Simulation summary

ScFe6Ge6 in P6/mmm, ISPIN = 1 by DFT (PBE) → lattice constant a 5.059 Å, cell parameter along the c axis 7.832 Å, ρ 7.803 g cm⁻³, average nearest-neighbor distance 2.463 Å; vs observed: ScFe6Ge6 (P6/mmm): a = 5.051, c = 8.04 Å (diffraction)
PtNi2Fe3 in P3m1, cell parameters taken from CoNi2Fe3 by DFT (PBEsol) (remark: doubtful: the cells may differ in a second way, such as a distortion that only some of them made, so their differences needn't come from the stated change) → net magnetization 1.43 μB/atom
In3ScAl2N6 in P31m, -2.4% uniaxial strain along [11-20] by HSEsol → calculated bandgap energy 2.14 eV
TaNb5N6 in P-62m, biaxial ε_∥ = -0.8%, (0001) plane by DFT (LDA) → calculated bandgap energy 0.00 eV